First-principles data

In experiments on CsPbI3 (Pnma), the formation enthalpy is -538.9 kJ/mol, or -1.117 eV/atom (solution calorimetry in DMSO). gamma-CsPbI3 in Pnma was studied in DFT (r2SCAN), where its formation energy equals -1.19 eV per atom.
Tl3CuNb2Se12 in P21/c was studied in r²SCANh, where its calculated band gap equals 1.76 eV.
Within PBE+U, brownmillerite-type Sr2Co2O5 in Ima2 is found to have a formation energy of -2.05 eV per atom.
As measured, BaPd(IO3)4 (P1) has a band gap of 1.97 eV (UV-vis diffuse reflectance). BaPd(IO3)4 in P1 (on the r2SCAN structure) was studied in DD-r²SCANH with spin-orbit coupling, where its calculated band gap equals 4.91 eV.
skutterudite CeFe4P12 was studied in optB88-vdW, where its volume equals 14.1 Å³ per atom.
When K4Si23 (Pm-3n) is measured, a = 10.275 Å (clathrate I). Within optB86b-vdW, K4Si23 clathrate is found to have a lattice constant a of 10.303 Å.
PbHfO3 in Pbam was studied in BEEF-vdW, where its isotropic shear modulus equals 75.2 GPa, its isotropic Young's modulus equals 187 GPa, its isotropic Poisson's ratio equals 0.244, its elastic constant C11 equals 189 GPa, its elastic constant C12 equals 75.5 GPa and its elastic constant C13 equals 55.2 GPa.
Within B3LYP, MnGeP2 in I-42d (on the r2SCAN structure) is found to have a calculated band gap of 2.16 eV.
Measurements on SnS2 (P-3m1) find a static permittivity of 6.2 (along c, infrared reflectivity). 2H-SnS2 in P-3m1 was studied in revPBE+D3, where its static dielectric constant equals 15.9.
Measurements on Sr(NO3)2 (Pa-3) find a shear modulus of 13.8 GPa (298 K, Hill average of single-crystal elastic constants), a Young's modulus of 36 GPa (298 K, Hill average of single-crystal elastic constants), a Poisson's ratio of 0.347 (293 K, Hill average of single-crystal elastic constants), a C11 of 42.55 GPa (293 K, ultrasonic) and a C12 of 29.2 GPa (at 293 K). Within AM05, Sr(NO3)2 in Pa-3 is found to have an isotropic shear modulus of 11.3 GPa, an isotropic Young's modulus of 29.9 GPa, an isotropic Poisson's ratio of 0.326, an elastic constant C11 of 38.4 GPa, an elastic constant C12 of 23.8 GPa and an elastic constant C13 of 23.8 GPa.
Within r²SCAN0, BaZnF4 in Cmc21 is found to have an electronic permittivity of 2.27.
Experiment gives TiN (Fm-3m) a C44 of 163 GPa (cubic). rock-salt TiN in Fm-3m was studied in r²SCAN+D3, where its elastic constant C33 equals 651 GPa, its elastic constant C44 equals 182 GPa and its elastic constant C66 equals 182 GPa.